Heusler Ru2MnSi (space group Fm-3m); r2SCAN+D3; volume 12.6 Å³/atom
SmPd2Al3 (space group P6/mmm); LDA; volume 17.0 Å³/atom; vs observed: volume = 17.76 Å³/atom (diffraction)
RbCuZrS3 (space group Cmcm); vdW-DF3-opt2; volume 22.1 Å³/atom
beta-MnS (space group F-43m); SCAN; volume 21.1 Å³/atom; vs observed: volume = 21.95 Å³/atom (diffraction)
monoclinic Pt3Ta (space group P21/m); vdW-DF2; volume 17.3 Å³/atom; vs observed: volume = 15.35 Å³/atom (diffraction)
lanthanum orthoferrite (FeLaO3); r2SCAN+U; volume 12.2 Å³/atom; vs observed: volume = 12.14 Å³/atom (275 K, diffraction)
EuAuSb (space group P63/mmc); revPBE; volume 28.1 Å³/atom; vs observed: volume = 26.70 Å³/atom (diffraction)
Al2Mo3O12 (space group P21/c); PBE+U; volume 15.9 Å³/atom
cubic CsPbCl3 (space group Pm-3m); PBE; volume 37.8 Å³/atom; vs observed: volume = 35.22 Å³/atom (diffraction)
monoclinic Ba2O18Te3V4 (space group C2/c); rVV10; volume 15.3 Å³/atom; vs observed: volume = 15.09 Å³/atom (293 K, diffraction)
orthorhombic I (space group Cmce); LAK; volume 46.2 Å³/atom; vs observed: volume = 42.63 Å³/atom (diffraction)
cubic PdSc (space group Pm-3m); vdW-DF3-opt2; volume 17.7 Å³/atom; vs observed: volume = 17.69 Å³/atom (diffraction)
monoclinic Ag7P3PbS12 (space group P21/c); revTPSS (remark: it relaxed far from the starting structure); volume 21.3 Å³/atom; vs observed: volume = 21.37 Å³/atom (293 K, diffraction)
tetragonal Si2U (space group I41/amd); vdW-DF3-opt2; volume 17.8 Å³/atom; vs observed: volume = 18.14 Å³/atom (diffraction)
orthorhombic BaO4S (space group Pnma); PBE; volume 15.1 Å³/atom; vs observed: volume = 14.46 Å³/atom (diffraction)
ferroelectric LiNbO3 (space group R3c); r2SCAN+D3; volume 10.4 Å³/atom; vs observed: volume = 10.62 Å³/atom (diffraction)